Q: What does PET-MAD-S 1.6 (machine-learned potential) give for the (10$\bar{1}$0) surface plane of hexagonal Ti$_2$Ga in P6$_3$/mmc (film 7.7 angstroms in thickness)?
A: The E$_{surf}$ is 2.29 J m⁻².

Task: estimate the PBEsol+D3(BJ) result for rock-salt SrS in Fm$\bar{3}$m.
Answer: calculated largest energy gap near the Fermi level 2.364 eV and calculated energy gap between occupied and unoccupied states 2.364 eV
Experimentally, SrS (Fm-3m) has a band gap of 4.1 eV.